| Compound | Symmetry | Theory | Computed band-gap energy [eV] | measured |
|---|---|---|---|---|
| Ta13W6Pb | No. 123 | r2SCAN+rVV10 | 0.00 | - |
| GeS2 | P21/m | HSE06 hybrid DFT | 0.73 | GeS2 (amorphous, glass): optical gap 3.2 eV (approximate) |
| Li2MgPtTi2O8 | No. 96 | HSE06 hybrid DFT | 3.95 | - |
| La2InAlO6 | No. 14 | HSE06 hybrid DFT | 5.73 | - |
| B5Se2S3 | R-3m | HSE06 hybrid DFT | 2.65 | - |
| RbScF4 | No. 59 | DD-r2SCANH with spin-orbit coupling | 12.37 | - |
| BeGa2Se4 | No. 121 | r2SCAN+rVV10 | 1.83 | - |
| Cs2PbO3 | Cmcm | HSEsol | 3.02 | - |
| orthorhombic CsSnBr3 | Pnma | HSE06 with spin-orbit coupling | 0.84 | - |
| Ba2In5As5 | No. 62 | HSE06 hybrid DFT | 0.60 | - |
| Bi2Te3 | No. 164 | HSE06 hybrid DFT | 1.06 | Bi2Te3 (rhombohedral, R-3m): band gap 0.14 eV (ceramic, 300 K, FTIR optical absorption) |
| Y3NbO7 | P1 | HSE06 hybrid DFT | 4.63 | - |
| Ti11IrO24 | C2 | r2SCAN+U | 0.46 | - |
| LiPa2TaO8 | P-42m | DD-r2SCANH with spin-orbit coupling | 4.67 | - |
| CaYSi2Te6 | P-1 | r2SCAN+rVV10 | 0.00 | - |
| AuInTe2 | No. 115 | HSE06 hybrid DFT | 0.00 | - |
| β-Li2SnO3 | - | G0W0 with spin-orbit coupling | 6.04 | - |
| Mg2PdO4 | P4122 | HSE06 hybrid DFT | 3.36 | - |
| Hf3Sn7O20 | No. 10 | HSE06 hybrid DFT | 3.11 | - |
| BeTiN2 | No. 156 | r2SCANh | 2.16 | - |
| NbFeOsAl | F-43m | r2SCANh | 0.77 | - |
| Ta2HgC | P63/mmc | r2SCAN+rVV10 | 0.00 | - |
| SrCa2N2 | Ibca | r2SCAN+U | 1.19 | - |
| CaAgAsO4 | No. 63 | HSE06 hybrid DFT | 3.17 | - |